formula	symmetry	case	functional	calculated band gap [eV]	measured
Cd3 Mg3 Sb4	P-42m	under 6 GPa pressure	DFT (LDA)	0.00	-
CuAlO<sub>2</sub> (copper aluminum dioxide)	R3m	-	HSEsol	0.00	-
1T-stannic selenide	P-3m1	+6.75% [11-20]/[1-100] shear strain	DFT-HSE06	0.65	unstrained SnSe2 (P-3m1): optical gap = 1.21 eV (300 K, piezoreflectance)
Ga1 In2 Sb3	P3m1	-	DFT-HSE06	0.00	-